DFT results

PBE gives trigonal ordered Mg$_{0.5}$Zn$_{0.5}$O (space group No. 156) a formation energy of -2.05 eV/atom.

PBEsol gives GdRh5 (space group P6/mmm) a density of states within about 0.2 eV of the Fermi level of 1.246 states/eV per atom and a spin polarisation near the Fermi level of 2.60 %.

optB88-vdW gives Ta7Co6 (space group R-3m) (+2.25% shear strain between [0001] and [11-20]) a density of states within about 0.4 eV of the Fermi level of 1.012 states/eV per atom.

PW91 gives alpha-MgH$_{2}$ (at 4 GPa) a hole mass (harmonic mean over directions) of 0.980 m_e.

PBE gives tetragonal YScO$_{3}$ (space group No. 140) a lowest optical phonon at the zone centre (negative if imaginary) of -248.8 cm⁻¹.

PBEsol predicts that orthorhombic ordered Cd$_{0.8}$Hg$_{0.2}$Te (space group No. 44) has a bulk modulus of 41 GPa.

MACE-MPA-0 (machine-learned potential) predicts that orthorhombic ZrSnO$_{4}$ (space group No. 65) has a lowest optical phonon at the zone centre (negative if imaginary) of 115.9 cm⁻¹.

PBE+D3(BJ) predicts that monoclinic BiSbSTe$_{2}$ (space group No. 8) (+1.6% biaxial strain in the (100) plane, other dimensions held) has a mean distance to the nearest neighbour of 2.930 Å, a shortest distance from S to its first shell of neighbours of 2.718 Å and a longest distance from S to its first shell of neighbours of 3.064 Å.

PBE predicts that orthorhombic ordered Hf$_{0.5}$Ti$_{0.5}$O$_{2}$ (space group No. 18) (-1% biaxial strain in the (001) plane) (remark: doubtful) has a mean electron effective mass of 4.52 m_e.

PBE gives SrFe9Si5 (space group P63/mmc) a largest spin moment on one atom of 1.780 μB.

LDA predicts that orthorhombic Ag$_{3}$SBr (space group No. 42) has a formation energy of -0.22 eV/atom.

PBEsol predicts that tetragonal Sr$_{2}$Pb$_{2}$ZrSnTi$_{2}$O$_{12}$ (space group No. 107) (-3% biaxial strain in the (110) plane) has an energy relative to the unstrained cell of 23.70 meV/atom and a mean in-plane stress, positive in tension of -10.30 GPa.

PBEsol predicts that Ba2CuWO6 (space group I4/m) has a density of states within about 0.2 eV of the Fermi level of 0.133 states/eV per atom, a spin polarisation near the Fermi level of -19.36 % and a largest spin moment on one atom of 0.545 μB.

PBE gives trigonal Ba$_{2}$SrZr$_{2}$SnO$_{9}$ (space group No. 156) (+1% biaxial strain in the (0001) plane) an energy relative to the unstrained cell of 2.377 meV/atom and a mean in-plane stress, positive in tension of 2.779 GPa.

PBEsol predicts that VTaO4 (space group I-4m2) (spins alternating (110) planes) has a net magnetic moment of 0.00 μB/atom.

PET-OMat-S (machine-learned potential) gives monoclinic ordered Sn$_{0.5}$Ge$_{0.5}$Se (space group No. 8) (remark: doubtful: it includes the strain energy of another functional's geometry) a formation energy of -0.32 eV/atom.

PBE gives a 2D sheet of MoS$_{3}$ (+0.75% uniaxial strain along a shortest lattice vector) a lattice constant a of 4.464 Å, a mean distance to the nearest neighbour of 2.196 Å, a shortest distance from S to its first shell of neighbours of 2.114 Å and a longest distance from S to its first shell of neighbours of 2.855 Å.

PBE predicts that rhombohedral In$_{4}$AlAsSb$_{4}$ (space group No. 160) has a density of 5.151 g/cm³, a mean distance to the nearest neighbour of 2.760 Å, a lattice constant a of 4.571 Å, a lattice constant c of 56.02 Å and a mean distance from the Al site to its 4 nearest neighbours of 2.746 Å.

HSE06@PBE gives orthorhombic Na$_{2}$Si$_{2}$O$_{5}$ (space group No. 37) (+1% biaxial strain in the (001) plane, other dimensions held) a computed band gap of 6.20 eV.

PBEsol predicts that tetragonal Al$_{6}$P$_{5}$As (space group No. 115) (at 1 GPa) has a change in volume of -1.150 %.

PBE predicts that tetragonal MoReB$_{2}$ (space group No. 109) has a formation energy of -0.28 eV/atom.

PBE gives BC8 Sn a density of states within about 0.2 eV of the Fermi level of 0.288 states/eV per atom.

PBEsol gives cubic Cs$_{2}$AgYF$_{6}$ (space group No. 225) a mean electron effective mass of 0.48 m_e.

PBEsol gives monoclinic Ti$_{2}$PdRuSi$_{4}$ (space group No. 6) (at 3 GPa) a volume of 13.8 Å³/atom.

r2SCAN predicts that a sheet of PbSb2Te4 has a computed band gap of 1.00 eV.

PBEsol gives orthorhombic SnGeSi$_{2}$O$_{8}$ (space group No. 35) a longest distance from Si to its first shell of neighbours of 1.893 Å.

SevenNet-0 (machine-learned potential) predicts that trigonal ordered GaP$_{0.5}$As$_{0.5}$ (space group No. 156) has a lowest optical phonon at the zone centre (negative if imaginary) of 51.83 cm⁻¹.

PBE predicts that rhombohedral LiAgNb$_{2}$O$_{6}$ (space group No. 146) has a formation energy of -2.24 eV/atom.

PBE predicts that monoclinic ZrGeSi$_{4}$N$_{8}$ (space group No. 6) has a hole mass (harmonic mean over directions) of 1.252 m_e.

When Nb (Im-3m) is measured, the longitudinal speed of sound is 4.92 km/s (polycrystal, 293 K), the transverse speed of sound is 2092 m/s (293 K) and the Debye temperature is 276 K (bcc). GFN1-xTB (tight binding) predicts that body-centered cubic Nb has a longitudinal speed of sound in a polycrystal of 4.254 km/s, a transverse speed of sound in a polycrystal of 2.045 km/s and an elastic Debye temperature of 256.3 K.

In experiments on ZnP2O6 (Cc), a = 7.635, b = 7.608, c = 16.335 Å (single crystal, 293 K, single-crystal X-ray diffraction, on the paper's own axes). In experiments on unstrained ZnP2O6 (amorphous), the density is 2.88 g/cm³ (melt-quenched glass). PBEsol predicts that ZnP2O6 (space group Cc) (+2% biaxial strain in the (001) plane) has a lattice constant a of 7.834 Å, a lattice constant b of 7.817 Å, a lattice constant c of 16.27 Å, a density of 2.979 g/cm³, a mean distance to the nearest neighbour of 1.566 Å and a shortest distance from O to its first shell of neighbours of 1.491 Å.

Experimentally, K2SeBr6 (Fm-3m) has a volume of 30.91 Å³/atom (diffraction). PET-MAD-S 1.6 (machine-learned potential) predicts that vacancy-ordered double perovskite K$_{2}$SeBr$_{6}$ has a volume of 32.1 Å³/atom.